Calculated properties

Ag2CuSn3Y3 (P-62m) | SCAN | N(E) within ~0.2 eV of E_F: 0.557 states/eV per atom
SrMg2Pt (Cmcm) | r²SCAN | N(E) within ~0.2 eV of E_F: 0.533 states/eV per atom
MgMnNb6 (Pm-3), uniaxially strained by -2.4% along [111], zero transverse strain | r²SCAN+SOC | N(E) within ~0.2 eV of E_F: 0.675 states/eV per atom | E_strain: 6.690 meV/atom | applied uniaxial stress (σ > 0 for tension): -5.256 GPa
CCo2 (Pnnm) | r²SCAN | N(E) within ~0.2 eV of E_F: 0.899 states/eV per atom
NiRu2Sn (P4/mmm) | HSE06 | N(E) within ~0.2 eV of E_F: 0.494 states/eV per atom | average v_F: 4.311 10⁵ m/s
Heusler Co2FeGe (Fm-3m) | LAK | N(E) within ~0.2 eV of E_F: 0.146 states/eV per atom | spin polarization near E_F: 99.53 % | largest atomic spin magnetic moment: 3.131 μB
Pt8Ti (I4/mmm), -1% uniaxial strain parallel to [110] | GGA-PBEsol | N(E) within ~0.2 eV of E_F: 0.907 states/eV per atom | E_strain: 0.953 meV/atom | applied uniaxial stress (σ > 0 for tension): -2.039 GPa
Co3Cr2Cu (P4/mmm), lattice parameters set to Cr2Rh3Cu values | GGA-PBEsol | N(E) within ~0.2 eV of E_F: 1.490 states/eV per atom
Al2Ga2Se3Te3 (P2/m) | optB88-vdW | N(E) within ~0.2 eV of E_F: 0.290 states/eV per atom
CoNi2CuSn4 (P3m1), +3.38% shear strain between [0001] and [11-20] | r²SCAN | N(E) within ~0.2 eV of E_F: 0.553 states/eV per atom | E_strain: 4.500 meV/atom | σ_shear: 2.466 GPa
PoZr (P63/mmc), uniaxially strained by +1.5% along [1-100], zero transverse strain | PBEsol+SOC | N(E) within ~0.2 eV of E_F: 0.341 states/eV per atom | E_strain: 2.091 meV/atom | applied uniaxial stress (σ > 0 for tension): 1.768 GPa
FeGa (Pm-3m), lattice parameters set to AgGa values | r²SCAN+SOC | N(E) within ~0.2 eV of E_F: 1.005 states/eV per atom | largest atomic spin magnetic moment: 3.160 μB | maximum on-site orbital magnetic moment (absolute value): 0.099 μB
AlAu3 (Immm) | r²SCAN+rVV10 | N(E) within ~0.2 eV of E_F: 0.222 states/eV per atom | average v_F: 9.959 10⁵ m/s
double perovskite Ba2FeMoO6 (Fm-3m) | r²SCAN+SOC | N(E) within ~0.2 eV of E_F: 0.183 states/eV per atom | largest atomic spin magnetic moment: 3.889 μB | maximum on-site orbital magnetic moment (absolute value): 0.045 μB; vs expt.: ordered moment 4.1 μB (for Fe, give or take 0.1, at 10 K, by neutron diffraction, on a powder)
Hf2Nb5 (I4/mmm) | WC | N(E) within ~0.2 eV of E_F: 1.508 states/eV per atom
Cd2In3TaZn (C2/m), lattice parameters set to VZnCd2In3 values | GGA-PBEsol | N(E) within ~0.2 eV of E_F: 0.240 states/eV per atom